Crystal, Symmetry, measured, Functional, Remark, Maximum zone-center phonon frequency (no LO-TO splitting) [cm⁻¹]
BaInAsO, "Pmc2₁, #26", -, r2SCAN+rVV10, without LO-TO splitting, 476
VIr3, Pm-3m, -, r²SCAN, without LO-TO splitting, 183
T′-praseodymium cuprate, -, "highest zone-centre phonon 505 cm⁻¹ (T' structure, body-centred tetragonal, 300 K, infrared reflectance)", r²SCAN, without LO-TO splitting, 507
La2Cl5, P21/m, -, r2SCAN+rVV10, without LO-TO splitting, 245
ZnSnSbP, "I2₁2₁2₁, #24", -, r2SCAN+rVV10, without LO-TO splitting, 308
BiCuO₂ (bismuth copper oxide), "Immm, #71", -, r²SCAN, without LO-TO splitting, 652
MgGaON, "Pca2₁, #29", -, r²SCAN, without LO-TO splitting, 707
pyrargyrite silver thioantimonite, -, "highest zone-centre phonon 322 cm⁻¹ (powder, 77 K, infrared absorption)", r²SCAN, without LO-TO splitting, 335
NaBaP₃O₉, "P2₁2₁2₁, #19", -, r²SCAN, without LO-TO splitting, 1292
Ag₃PSe₄, "P4̄3n, #218", -, r²SCAN, has imaginary modes; without LO-TO splitting, 412
Sr6MnN5, P63/mcm, -, r²SCAN, without LO-TO splitting, 703
Ga₂AlSb₃ (gallium aluminum antimonide), "I4̄m2, #119", -, r2SCAN+rVV10, without LO-TO splitting, 336
double perovskite Ca₂CrSbO₆, -, -, r2SCAN+U, without LO-TO splitting, 753
intermetallic Co₈Ir, "I4/mmm, #139", -, r²SCAN, without LO-TO splitting, 279
Sr₂YF₈ (strontium yttrium fluoride), "P1̄, #2", -, r²SCAN, has imaginary modes; without LO-TO splitting, 450
BaZnCl₄ (barium zinc chloride), "Pbcn, #60", -, r2SCAN+rVV10, without LO-TO splitting, 304
Ba₂CaAl₂P₄ (barium calcium aluminum phosphide), "C2/m, #12", -, r2SCAN+rVV10, without LO-TO splitting, 450
KIn5S8, C2/m, -, r²SCAN, has imaginary modes; without LO-TO splitting, 359
WO3, Pbcn, -, r²SCAN, has imaginary modes; without LO-TO splitting, 1077
Cs₃CdBr₅ (cesium cadmium bromide), "I4/mcm, #140", -, r2SCAN+rVV10, without LO-TO splitting, 195
HgAs₂ (mercury arsenide), "P3̄m1, #164", -, r2SCAN+rVV10, without LO-TO splitting, 311
Cu₄HfS₄ (copper hafnium sulfide), "I4̄2m, #121", -, r²SCAN, without LO-TO splitting, 419
HfMnSi (hafnium manganese silicide), "Pnma, #62", -, r²SCAN, without LO-TO splitting, 391
Dy5Ni2Sb, I4/mcm, -, r²SCAN, without LO-TO splitting, 152
strontium hydroxide, "Pnma, #62", -, r²SCAN, without LO-TO splitting, 3784
Ca2Ag3RuO6, C2/m, -, r²SCAN, without LO-TO splitting, 655
K₃NaRe₂O₉ (potassium sodium rhenium oxide), "P6₃/mmc, #194", -, r²SCAN, has imaginary modes; without LO-TO splitting, 940
barium iron niobate, "Fm3̄m, #225", -, r2SCAN+U, without LO-TO splitting, 771
orthorhombic-I ZrO2, Pbca, "ZrO2 (monoclinic, P21/c): highest zone-centre phonon 757 cm⁻¹ (highest Raman-active mode, Raman spectroscopy)", r²SCAN, without LO-TO splitting, 793
cobalt ultraphosphate, "P2₁/c, #14", -, r2SCAN+U, without LO-TO splitting, 1346
MnVO₄ (manganese vanadium oxide), "Cmcm, #63", -, r2SCAN+U, has imaginary modes; without LO-TO splitting, 906
Ba₂EuTaO₆ (barium europium tantalum oxide), "R3̄, #148", -, r²SCAN, without LO-TO splitting, 794